| crystal | space group | system | method | remark | result | experiment |
|---|---|---|---|---|---|---|
| Ni2Te | Cmcm | +0.5% biaxial strain in the (010) plane | HSE12 | - | computed bandgap 0.0 eV | - |
| CdHgZn4Te6 | P3m1 | - | PET-OMat-S+D3(BJ) (machine-learned potential) | - | V/N 30 Å³ per atom | - |
| InGaPSb | R3m | +2.4% uniaxial strain along [0001] | WC | - | computed bandgap 0.0 eV | - |
| CaPtNiGa2 | I-4m2 | - | SevenNet-l3i5 (machine-learned potential) | doubtful: it relaxed to a cell whose proportions differ from the given one's by over 8% | V/N 18 Å³ per atom | - |
| WN | Fm-3m | - | hybrid DFT (HSE06) | - | computed bandgap 0.0 eV | - |
| In2Ga5AlN8 | P3m1 | - | DFT (r2SCAN) | - | V/N 12 Å³ per atom | - |
| Ga₄Al₂As₅Sb | P3m1 | - | B3PW91 | - | computed direct band gap 1.064 eV | - |
| YCuMg5 | P4/mmm | - | hybrid DFT (HSE06) | - | average DOS within approximately ±0.2 eV of the Fermi level 0.528 states/eV per atom; Hill-averaged shear modulus G_H 24.30 GPa; Young's modulus (Voigt–Reuss–Hill average) 61.35 GPa; elastic constant C11 60.03 GPa; elastic constant C12 40.47 GPa; elastic constant C13 26.65 GPa | - |
| CTe₂ (carbon ditelluride) | Pa-3 | - | rVV10 | without LO-TO splitting | highest-frequency Γ mode without LO–TO splitting 1046 cm⁻¹ | - |
| MnRu | Pmma | - | LDA (VWN) | - | average DOS within approximately ±0.4 eV of the Fermi level 1.088 states/eV per atom | - |
| ordered In₀.₅Ga₀.₅P | P3m1 | at 0.5 GPa | SCAN | - | computed direct band gap 1.054 eV | In0.5Ga0.5P (alloy, F-43m) at ambient pressure: band gap 1.85 eV (direct) |
| Ca₃Ga₂O₆ | I4/mmm | at 6 GPa | DFT (r2SCAN) | - | lattice parameter along the a axis 3.722 Å; unit-cell parameter c 18.66 Å; crystal density 4.570 g/cm^3; nearest-neighbor distance averaged over all atoms 1.979 Å | - |
| In₂Ga₂Te₅Se | Cm | - | HSE06+D3(BJ) | - | V/N 29 Å³ per atom | - |
| HgGa₂Se₂ | R-3m | - | DFT (PBEsol) | doubtful: it relaxed to a cell whose proportions differ from the given one's by over 8% | enthalpy of formation -0.4 eV atom⁻¹ | - |
| Mn3Sn | Pm-3m | - | hybrid DFT (HSE06) | not the ground state | V/N 19 Å³ per atom | Mn3Sn (P63/mmc): volume 15.77 Å³/atom (diffraction) |
| BaSr₃Cl₄Br₄ | I4mm | - | DFT (PBEsol) | - | bulk modulus B_0 33 GPa | - |